Calculated properties

formula  symmetry  case  theory  remark  result  experimental value
WMoSe4  P-6m2  -  PBE+D3(BJ)  -  formation energy per atom -0.61 eV/atom  -
Ni2Pt2GeSi3  P4mm  -  r²SCAN  doubtful: it includes the strain energy of another functional's geometry  formation energy per atom -0.36 eV/atom  -
SnSi6C7  R3m  -  PBEsol+D3  -  electron effective mass 0.40 m0  -
BiPb2  P63/mmc  -  PET-OMAD-S (machine-learned potential)  without LO-TO splitting  highest optical phonon frequency at Γ 77 1/cm  -
HfMn5La3O14  P321  -  PBE+U  -  net magnetic moment μ 0.87 Bohr magnetons per atom  -
rock-salt barium monoxide  -  under an applied pressure of 2 GPa  rigid-ion Morse (force field)  without LO-TO splitting  highest optical phonon frequency at Γ 291 1/cm  BaO (Fm-3m) at ambient pressure: highest zone-centre phonon = 146 cm⁻¹ (infrared TO mode)
NbTi2CN2  Amm2  (100) biaxial strain, ε∥ = +1%, ε⊥ = 0  r²SCAN  -  mean distance to the closest neighbouring atom 2.153 Å; minimum first-shell coordination distance d_min of C 2.150 Å; distance from C to its farthest first-shell neighbor 2.197 Å  -
PdCo  R-3m  under biaxial strain of +1.5% in the (10-10) plane  GGA-PBEsol  -  net magnetic moment μ 1.12 Bohr magnetons per atom  unstrained PdCo (alloy, Fm-3m): saturation moment per atom = 1.165 μB (magnetic induction)